Simulation summary

According to GGA-PBE, YNi4C in P6/mmm has a lattice constant a of 5.003 Å and a c lattice constant of 6.753 Å. Experimentally, unstrained AlB2 (P6/mmm) has a = 3.005, c = 3.253 Å (X-ray powder diffraction). Experimentally, unstrained AlB2 (hexagonal, P6/mmm) has a density of 3.19 g/cm³ (X-ray). According to GGA-PBEsol, hexagonal aluminum diboride in P6/mmm, #191 (-4.5% equibiaxial strain in (0001)) has a lattice constant a of 2.866 Å, a c lattice constant of 3.287 Å, a theoretical density of 3.451 g/cm^3, an average nearest-neighbour interatomic distance of 1.881 Å, a min. Al–1NN distance of 2.332 Å and a d_max from Al to its first coordination shell of 2.332 Å. Experiment gives TaNO (C2/m) a = 12.931, b = 3.874, c = 6.698 Å (powder X-ray diffraction, on the paper's own axes). According to GGA-PBEsol, TaNO in C2/m (-0.5% uniaxial strain along [010]) has a lattice constant a of 13.09 Å, a length of lattice vector b of 3.847 Å, a c lattice constant of 6.704 Å, a theoretical density of 8.714 g/cm^3, an average nearest-neighbour interatomic distance of 1.945 Å and a min. Ta–1NN distance of 1.911 Å. According to GGA-PBEsol, AgCuCoSn in F-43m (at 10 GPa) has a lattice constant a of 6.045 Å, a theoretical density of 10.50 g/cm^3 and an average nearest-neighbour interatomic distance of 2.618 Å. As measured, unstrained MgGeO3 (hexagonal, R-3) has a = 4.94, c = 13.76 Å (single crystal). As measured, unstrained MgGeO3 (ilmenite, R-3) has a density of 4.97 g/cm³. According to LDA, ilmenite-type MgGeO3 in R-3 (+0.75% uniaxial strain along [11-20]) has a lattice constant a of 4.919 Å, a c lattice constant of 13.59 Å, a theoretical density of 5.048 g/cm^3, an average nearest-neighbour interatomic distance of 1.888 Å, a min. Ge–1NN distance of 1.858 Å and a d_max from Ge to its first coordination shell of 1.952 Å. According to LDA, MnFePtNi in Pmmm (+1.2% biaxial strain in the (001) plane) has a lattice constant a of 3.628 Å, a length of lattice vector b of 3.638 Å, a c lattice constant of 3.610 Å, a theoretical density of 12.71 g/cm^3, an average nearest-neighbour interatomic distance of 2.559 Å and a min. Pt–1NN distance of 2.559 Å. At the GGA-PBE level, tetragonal FeNb4P in P4/mcc, #124 shows a lattice constant a of 6.119 Å and a c lattice constant of 5.115 Å. At the GGA-PBEsol level, tetragonal ZnMn3F8 in P-42m, #111 (-2.4% [001] uniaxial strain) shows a lattice constant a of 5.207 Å, a c lattice constant of 5.047 Å, a theoretical density of 4.638 g/cm^3, an average nearest-neighbour interatomic distance of 2.042 Å, a min. Mn–1NN distance of 2.096 Å and a d_max from Mn to its first coordination shell of 2.400 Å. According to GGA-PBEsol, orthorhombic Ti2NbHfSi4 in Pmmm, #47 (-1.6% equibiaxial strain in (100)) has a lattice constant a of 3.684 Å, a length of lattice vector b of 4.349 Å, a c lattice constant of 7.466 Å, a theoretical density of 6.656 g/cm^3, an average nearest-neighbour interatomic distance of 2.611 Å and a min. Hf–1NN distance of 2.670 Å. At the GGA-PBE level, monoclinic Ga3Al3As4Sb2 in Cm, #8 shows a lattice constant a of 7.222 Å, a length of lattice vector b of 12.51 Å, a c lattice constant of 7.221 Å, a theoretical density of 4.501 g/cm^3, an average nearest-neighbour interatomic distance of 2.514 Å and a conventional unit cell angle β of 109.5 degrees. According to GGA-PBEsol, HfTiNb2N4 in Pmm2 (-1.5% biaxial strain in the (001) plane) has a lattice constant a of 3.035 Å, a length of lattice vector b of 4.307 Å, a c lattice constant of 6.280 Å, a theoretical density of 9.471 g/cm^3, an average nearest-neighbour interatomic distance of 2.140 Å and a min. Nb–1NN distance of 2.155 Å. When CuPt (R-3m) is measured, a = 2.7, c = 12.9 Å (L1_1 (rhombohedral, ordered)). When CuPt (hongshiite, R-3m) is measured, the density is 15.75 g/cm³. At the GGA-PBE level, L1₁-ordered CuPt shows a lattice constant a of 2.734 Å, a c lattice constant of 12.98 Å, a theoretical density of 15.34 g/cm^3 and an average nearest-neighbour interatomic distance of 2.678 Å. At the GGA-PBEsol level, cubic AgMgBaN in F-43m, #216 shows a lattice constant a of 6.928 Å, a theoretical density of 5.664 g/cm^3 and an average nearest-neighbour interatomic distance of 3.000 Å. According to rev-vdW-DF2, rhombohedral ordered In0.5Ga0.5O in R3m, #160 has a lattice constant a of 3.210 Å, a c lattice constant of 21.89 Å, a theoretical density of 5.522 g/cm^3, an average nearest-neighbour interatomic distance of 1.984 Å and a shortest interatomic distance involving Ga of 1.833 Å. According to GGA-PBE, monoclinic NiPdLa4O8 in C2/m, #12 (under 3 GPa pressure) (remark: not the ground state) has a lattice constant a of 13.33 Å, a length of lattice vector b of 3.905 Å, a c lattice constant of 7.949 Å, a theoretical density of 6.968 g/cm^3, an average nearest-neighbour interatomic distance of 2.126 Å and a min. Ni–1NN distance of 1.948 Å. At the GGA-PBE level, trigonal CdPbS2 in P3m1, #156 (under 1.5 GPa pressure) shows a lattice constant a of 4.199 Å, a c lattice constant of 7.755 Å, a theoretical density of 5.380 g/cm^3, an average nearest-neighbour interatomic distance of 2.612 Å, a min. Pb–1NN distance of 2.766 Å and a d_max from Pb to its first coordination shell of 3.057 Å. According to GGA-PBEsol, rhombohedral Ni2PdFe in R3m, #160 has a lattice constant a of 2.576 Å, a c lattice constant of 24.75 Å, a theoretical density of 9.796 g/cm^3 and an average nearest-neighbour interatomic distance of 2.488 Å. At the r²SCAN level, orthorhombic In4Au in Ccce, #68 shows a lattice constant a of 6.429 Å, a length of lattice vector b of 12.07 Å, a c lattice constant of 6.425 Å, a theoretical density of 8.744 g/cm^3, an average nearest-neighbour interatomic distance of 2.860 Å and a min. Au–1NN distance of 2.860 Å. At the GGA-PBEsol level, orthorhombic vanadium monoselenide in Cmcm, #63 (under 2 GPa pressure) shows a lattice constant a of 3.752 Å, a length of lattice vector b of 5.874 Å, a c lattice constant of 5.940 Å, a theoretical density of 6.591 g/cm^3, an average nearest-neighbour interatomic distance of 2.536 Å and a min. V–1NN distance of 2.536 Å. According to PBE+U, Li2CoF5 in C2/c has a lattice constant a of 10.09 Å, a length of lattice vector b of 5.129 Å, a c lattice constant of 7.154 Å and a conventional unit cell angle β of 112.5 degrees. At the GGA-PBE level, tetragonal Cr2HF in P-4m2, #115 (under 6 GPa pressure) (remark: not the ground state) shows a lattice constant a of 2.669 Å, a c lattice constant of 5.326 Å, a theoretical density of 5.428 g/cm^3 and an average nearest-neighbour interatomic distance of 1.784 Å. At the GGA-PBE level, tetragonal Pt2Co3Mn3 in P4mm, #99 (-2% equibiaxial strain in (001)) (remark: not the ground state) shows a lattice constant a of 3.710 Å, a c lattice constant of 7.625 Å, a theoretical density of 11.58 g/cm^3, an average nearest-neighbour interatomic distance of 2.562 Å, a min. Mn–1NN distance of 2.610 Å and a d_max from Mn to its first coordination shell of 2.814 Å. At the GGA-PBEsol level, rhombohedral CdNiMn2Sb2 in R3m, #160 shows a lattice constant a of 3.988 Å, a c lattice constant of 26.11 Å, a theoretical density of 7.266 g/cm^3 and an average nearest-neighbour interatomic distance of 2.568 Å. At the rev-vdW-DF2 level, orthorhombic B8N7P in Fmm2, #42 shows a lattice constant a of 5.216 Å, a length of lattice vector b of 13.25 Å, a c lattice constant of 9.035 Å, a theoretical density of 2.292 g/cm^3 and an average nearest-neighbour interatomic distance of 1.487 Å.